DFT results

Formula, Space group, Case, Theory, Remark, Result, measured
(1 0 0) orthorhombic Ga2AlP3 surface, "Imm2, no. 44", 3.9 Å thick film, SCAN, -, ionization potential 6.01 eV, -
GaB2As3, Imm2, "(100) surface, 3.6 Å film", PBE+D3, -, electron affinity χ 3.89 eV, -
(11-20) rhombohedral Hg5SSe4 surface, "R3m, no. 160", 6.5 Å thick film, PET-MAD-S 1.6 (machine-learned potential), -, E_surf 0.24 J/m^2, -
(1 1 0) bcc gold surface, -, 11.5 Å thick film, DFT-PBEsol, -, vacuum work function 5.19 eV, "Au (fcc, Fm-3m): work function = 5.37 eV ((110) face)"
Sc3AlIn2N6, P31m, "neutral Sc vacancy, 36-atom cell", DFT-r2SCAN, -, total spin magnetic moment of the cell 3 μB; largest single-site spin moment (m_max) 0.573 μB, -
L12 trititanium aluminide, -, -, EAM (force field), -, mixing energy relative to Al and Ti in the Fm-3m structure -296.1 meV/atom, -
(11-20) trigonal ScAlN2 surface, "P3m1, no. 156", 5.0 Å thick film, revPBE, -, ionization potential 3.93 eV, -
(11-20) EuGe2-type calcium disilicide surface, -, 9.7 Å thick film, DFT (LDA), doubtful: it includes the strain energy of another functional's geometry, E_surf 1.02 J/m^2, -
(1 0 0) tetragonal InAl2PAs2 surface, "I-4m2, no. 119", 8.1 Å thick film, HSE06@PBE, -, calculated lowest direct band-gap energy E_dir 2.108 eV, -
(0 0 1) monoclinic Sn4Ge3 surface, "C2/m, no. 12", 18.5 Å thick film, DFT (LDA), -, DOS within ~0.2 eV of E_F 0.494 states/eV per atom, -
ScGaAlInO6, R3, "Si substituting for Al, 1 in 4", DFT (LDA), -, a 5.131 angstrom; c lattice constant 13.52 angstrom; average distance from the dopant site to its 6 nearest neighbors 1.821 angstrom; ΔV/V (per-atom volumes) 0.103 %, -
WGeSi, I4mm, "(110) surface, 11.5 Å film", DFT-PBE, -, vacuum work function 4.31 eV, -
SnSi2Ge, P3m1, -, DFT-PBEsol, -, DOS within ~0.4 eV of E_F 0.086 states/eV per atom; alloy formation enthalpy from the P3m1 parent compounds SnSi3 and SnGe3 19.34 meV/atom, -
rhombohedral MgZnO2, "R-3m, no. 166", "P substitutional on O (next to 3 Mg and 3 Zn), 1 in every 16 substituted", DFT-HSE06, doubtful, total spin magnetic moment of the cell 1 μB, -
matlockite-type PbFBr, -, "S substitutional on Br, 1 in every 8 substituted", MACE-MPA-0 (machine-learned potential), -, substitution energy 1.96 eV, -
(1 1 0) tetragonal GeSiO4 surface, "I41md, no. 109", 6.5 Å thick film, HSE06@PBE, -, calculated lowest direct band-gap energy E_dir 4.840 eV, -